Compound	Space group	Case	measured	Theory	Remark	Result
ordered Mg0.5Zn0.5Ge2O5	#38	-	-	r²SCAN	-	K0 193 GPa
TaInPCl	-	sheet, +3% biaxial strain in its plane	-	MACE-MPA-0 (machine-learned potential)	-	strain energy 15.64 meV atom⁻¹; avg. in-plane σ2D (tension > 0) 3.248 N/m
La-Ni-Cu compound La2Ni5Cu5	#38	-4.5% biaxial strain in the (001) plane	-	GGA-PBE	-	lattice parameter along the a axis 7.759 angstrom; unit-cell parameter b 4.854 angstrom; c 9.196 angstrom; density ρ 8.524 g cm⁻³; mean nearest-neighbour (NN) spacing 2.495 angstrom; distance from nickel to the closest atom in its first coordination shell 2.425 angstrom
wurtzite CdTe	P63mc	-	CdTe (P63mc): band gap 1.47 eV (film, UV-Vis absorption)	HSE	-	calculated Eg (direct) 1.169 eV
In2NP	#156	-	-	revTPSS	-	near-Fermi-level density of states (DOS, window half-width ≈ 0.2 eV) 0.118 states/eV per atom
TiTaAl6	Cmmm	-	-	PET-MAD-S 1.6 (machine-learned potential)	-	average volume per atom 15.6 A^3/atom
VBrCl	Cm	at 2 GPa	-	PBE+D3(BJ)	-	average volume per atom 20.8 A^3/atom
CsBrF	#139	-	-	GGA-PBEsol	-	E_f -1.92 eV/atom
Mg3ZnO4	Pmmm	-	-	GGA-PBE	-	CBM effective mass 0.30 m_e
LiBiO3	R-3c	-2% biaxial strain in the (0001) plane	-	GGA-PBEsol	-	strain energy 6.936 meV atom⁻¹; mean in-plane normal stress in the tension-positive convention -4.439 GPa
ordered PbHgS1.75Se0.25	#8	on the lattice of Pb4Cd4S7Se	-	GGA-PBEsol	doubtful	orientationally averaged effective hole mass (harmonic average) 0.560 m_e
alpha-silicon nitride	-	+2% biaxial strain in the (0001) plane	-	LDA	-	strain energy 12.38 meV atom⁻¹; mean in-plane normal stress in the tension-positive convention 9.342 GPa
face-centered cubic antimony	-	-	-	GGA-PBE	-	near-Fermi-level density of states (DOS, window half-width ≈ 0.2 eV) 0.721 states/eV per atom; Fermi velocity averaged over the Fermi surface 13.39 10⁵ m/s
SnGe5N8	R-3m	-2.4% biaxial strain in the (11-20) plane	-	r²SCAN	-	lattice strain perpendicular to the (11-20) planes 1.246 %
niobium vanadium oxide NbVO5	#8	+1.5% biaxial strain in the (001) plane	-	GGA-PBE	-	calculated Eg (direct) 1.777 eV
gallium aluminum nitride Ga6AlN7	#12	-	-	LDA	doubtful	CBM effective mass 0.24 m_e
thorium cerium oxide Th2CeO6	#71	-1.6% uniaxial strain along [001]	-	r2SCANh	-	calculated Eg (direct) 3.113 eV
wurtzite GaP	P63mc	-	GaP (F-43m): volume 20.24 Å³/atom (diffraction)	PBE+D3	-	average volume per atom 20.9 A^3/atom
molybdenum rhenium sulfide Mo2ReS6	#156	at 1 GPa	-	PBE+D3(BJ)	-	lattice parameter along the a axis 3.142 angstrom; c 17.67 angstrom; density ρ 6.272 g cm⁻³; mean nearest-neighbour (NN) spacing 2.395 angstrom; distance from rhenium to the closest atom in its first coordination shell 2.387 angstrom; longest Re–X distance (X = first-shell neighbor) 2.401 angstrom
BaSrTi2O6	P4/mmm	+2.4% uniaxial strain along [100]	-	GGA-PBE	-	orientationally averaged effective hole mass (harmonic average) 1.204 m_e
zinc telluride	#181	+1.5% biaxial strain in the (0001) plane	unstrained ZnTe (F-43m): highest zone-centre phonon 176.8 cm⁻¹ (inelastic neutron scattering at room temperature)	GGA-PBEsol	without LO-TO splitting	highest optical phonon frequency at Γ 199 1/cm
B1 zirconium carbide	-	-	-	GGA-PBE	-	near-Fermi-level density of states (DOS, window half-width ≈ 0.2 eV) 0.153 states/eV per atom; Fermi velocity averaged over the Fermi surface 5.581 10⁵ m/s
wurtzite ZnS	P63mc	-	density 4.09 g/cm³ (wurtzite 2H, X-ray density), a = 3.82, c = 6.26 Å (hexagonal)	GGA-PBEsol	-	density ρ 4.199 g cm⁻³; mean nearest-neighbour (NN) spacing 2.321 angstrom; lattice parameter along the a axis 3.785 angstrom; c 6.213 angstrom; average S-site bond length (4 nearest neighbors) 2.322 angstrom
Ba3S2Se	#187	-	-	SCAN	-	c13 26.78 GPa; c33 84.82 GPa; c44 25.38 GPa; isotropic Poisson ratio (VRH) 0.280; longitudinal sound velocity vl (polycrystalline) 4.016 km/s; transverse elastic wave velocity in the polycrystal 2.219 km/s
Ti-Sn compound Ti5Sn3	#193	-	volume 19.13 Å³/atom (diffraction)	PW91	-	average volume per atom 19.4 A^3/atom
ruthenium nickel germanide RuNiGe2	#4	-	-	GGA-PBE	-	density of states at the Fermi energy 0.150 states/eV per atom
rock-salt zirconium nitride	-	+1% uniaxial strain along [111]	unstrained ZrN (Fm-3m): volume 11.99 Å³/atom (diffraction)	GGA-PBEsol	-	average volume per atom 11.8 A^3/atom
Co2Pd	P4/mmm	-	-	TPSS	-	near-Fermi-level density of states (DOS, window half-width ≈ 0.2 eV) 1.219 states/eV per atom; Fermi velocity averaged over the Fermi surface 2.720 10⁵ m/s; spin polarization near EF -78.32 %; maximum atom-resolved spin moment 2.052 μB
Ni-Pd-Cu-Sn compound Ni2PdCuSn4	#10	-	-	SevenNet-l3i5 (machine-learned potential)	-	K0 96 GPa
zirconium oxide Zr3O	#182	+1.5% biaxial strain in the (10-10) plane, other dimensions held	-	GGA-PBEsol	-	mean nearest-neighbour (NN) spacing 2.265 angstrom; distance from zirconium to the closest atom in its first coordination shell 2.264 angstrom; longest Zr–X distance (X = first-shell neighbor) 2.282 angstrom
YSc2N3	I4/mmm	+1.6% biaxial strain in the (001) plane	-	r²SCAN	without LO-TO splitting	highest optical phonon frequency at Γ 610 1/cm
Cu-In compound CuIn2	#164	at 1 GPa	-	RPBE	-	near-Fermi-level density of states (DOS, window half-width ≈ 0.2 eV) 0.352 states/eV per atom; Fermi velocity averaged over the Fermi surface 10.67 10⁵ m/s